PET-OMat-S (machine-learned potential) predicts that tetragonal Sc₃CoCu₂ (101) (space group #123) (9.0 Å thick film) has a surface energy of 1.44 J/m2.
As measured, bulk Cu2HgSnS4 (I-42m) has a band gap of 0.83 eV (powder, UV/Vis/NIR diffuse reflectance). sX-LDA predicts that the (110) surface of Cu2HgSnS4 (space group Pmn21) (10.1 Å film) has a calculated smallest direct gap of 1.415 eV.
HSE06 gives trigonal Rb₂MgCrH₆ (space group #164) a density of 2.613 g/cm³, a mean distance to the nearest neighbour of 2.052 Å, a lattice constant a of 6.089 Å, a lattice constant c of 5.013 Å and a mean distance from Rb to its 18 nearest neighbours of 3.360 Å.
HSE06 gives tetragonal RuNiCuAl₂ (110) (space group #107) (6.3 Å thick film) a density of states within about 0.2 eV of the Fermi level of 0.313 states/eV per atom.
HSE06 predicts that rhombohedral Si₄C (11-20) (space group #166) (3.5 Å thick film) has a work function of 4.69 eV.
LDA predicts that UScS3 (space group Cmcm) has a density of states within about 0.4 eV of the Fermi level of 1.427 states/eV per atom, a spin polarisation near the Fermi level of 79.48 % and a largest spin moment on one atom of 1.979 μB.
LDA gives ScCoBN (space group P4/nmm) (remark: doubtful: it includes the strain energy of another functional's geometry) an energy of formation of -1.35 eV/atom.
PET-MAD-S 1.6 (machine-learned potential) predicts that tetragonal Ti₂PdCu₂ (space group #129) has an elastic constant C44 of 76.20 GPa and a Poisson's ratio (Hill average) of 0.352.
r2SCAN+rVV10 predicts that a molybdenum-on-aluminum substitution (Mo(Al)) in cubic aluminum nitride (space group #216) (1 out of 16) has a substitution energy of 5.74 eV.
r²SCAN gives a lithium-on-silver substitution (Li(Ag)) in monoclinic La₂NiAgZn (space group #11) (25% Li-doped) a density of states within about 0.4 eV of the Fermi level of 0.740 states/eV per atom.
optB88-vdW predicts that a neutral vacant germanium site (Va(Ge)) (site 4 of 4) in monoclinic Y₄Ge₇ (space group #4) (44-atom simulation cell, Y-rich chemical potentials) (remark: doubtful: it includes the strain energy of another functional's geometry) has a defect formation energy of -1.30 eV.
AM05+U predicts that an arsenic-on-phosphorus substitution (As(P)) in olivine-type cobalt(III) phosphate (12.5% As-doped) (remark: not the ground state) has a calculated widest gap near the Fermi level of 1.413 eV and a calculated gap between filled and empty levels of 1.413 eV.
HISS predicts that tetragonal Ba₃LaAg₄ (110) (space group #123) (8.3 Å thick film) has a calculated band gap of 0.00 eV.
Experiment gives undoped BaZr0.5Sn0.5O3 (alloy, Pm-3m) a band gap of 4.2 eV (UV-vis diffuse reflectance at room temperature). DD-r2SCANH gives a fluorine-on-oxygen substitution (F(O)) in tetragonal Ba₂ZrSnO₆ (space group #139) (1 out of 18) (remark: doubtful: a missing or small moment may come from starting with too little spin, or none) a calculated widest gap near the Fermi level of 4.366 eV, a calculated gap between filled and empty levels of 0.000 eV, a net spin moment of the cell of 0.000 μB and a largest spin moment on one atom of 0.000 μB.
PBEsol predicts that a bismuth-on-silicon substitution (Bi(Si)) in orthorhombic Ti₅Ge₂Si (space group #69) (1 out of 4) has a substitution energy of 1.04 eV.
PBEsol predicts that tetragonal Ba₄CuAgAu₂O₈ (space group #139) has a density of states within about 0.4 eV of the Fermi level of 0.676 states/eV per atom and an energy of mixing from Ba2CuAuO4 and Ba2AgAuO4 in the P4/mmm structure of -7.490 meV/atom.
r²SCAN predicts that the (10-10) surface of Sn2NiF6 (space group P-3) (5.1 Å film) has a largest spin moment on one atom of 1.747 μB.
PBEsol predicts that monoclinic ordered KO₃I₀.₅Cl₀.₅ (space group #6) has a density of 3.065 g/cm³, a mean distance to the nearest neighbour of 1.881 Å, a lattice constant a of 4.407 Å, a lattice constant b of 6.028 Å, a lattice constant c of 7.194 Å and a β of the conventional cell of 107.5 °.
HSE03 predicts that rhombohedral Y₂ScAlO₆ (11-20) (space group #148) (8.2 Å thick film) has a calculated smallest direct gap of 4.889 eV.
r2SCAN+SOC gives the (010) surface of Hf2Nb2CN2 (space group Imm2) (11.2 Å film) a work function of 3.23 eV.
HSE06 predicts that a neutral vacant oxygen site (Va(O)) (site 8 of 8) in monoclinic ordered Sr₀.₂₅Ca₀.₇₅SnO₃ (space group #6) (calculated in a cell of 40 atoms) has a calculated widest gap near the Fermi level of 2.269 eV and a calculated gap between filled and empty levels of 2.269 eV.
MACE-MPA-0 (machine-learned potential) predicts that orthorhombic ordered Ba₀.₂₅Sr₀.₇₅Se₀.₇₅Te₀.₂₅ (space group #47) has a bulk modulus of 37 GPa.
OFR2 predicts that Re substituting for Ti in rock-salt TiN (space group Fm-3m) (1 in 16) (remark: doubtful) has a substitution energy of 4.94 eV.
LDA gives the (110) surface of Ba2MgBi2 (space group Cmc21) (9.6 Å film) an ionization energy of 2.54 eV.
PBEsol gives a fluorine-on-carbon substitution (F(C)) (next to 3 Al and 3 Zr) in rhombohedral Al₄Zr₂C₅ (space group #166) (1 out of 20) a substitution energy of -2.89 eV.
PBEsol gives V2WMo2 (space group R-3m) a volume of 14.4 Å³/atom.
SCAN+rVV10 gives tetragonal RbAlF₂Cl₂ (space group #123) a volume of 18.8 Å³/atom.
r²SCAN gives a platinum-on-copper substitution (Pt(Cu)) in rhombohedral β-CuCNS (1 out of 8) a substitution energy of 1.95 eV.
HSEsol predicts that hexagonal Ni₂AuIn (10-10) (space group #183) (14.6 Å thick film) has a density of states within about 0.2 eV of the Fermi level of 0.351 states/eV per atom.
HSE12s predicts that a neutral vacant tellurium site (Va(Te)) in tetragonal Ti₃Te₂ (space group #139) (calculated in a cell of 45 atoms) has a density of states within about 0.4 eV of the Fermi level of 0.612 states/eV per atom.
PBEsol gives the (010) surface of CaMg2S3 (space group Immm) (5.4 Å film) a surface energy of 0.41 J/m2.
HSE06 predicts that a neutral vacant tungsten site (Va(W)) in rhombohedral Mg₂CoWO₆ (space group #146) (40 atoms per supercell, pure elements as reference) has a defect formation energy of 12.32 eV.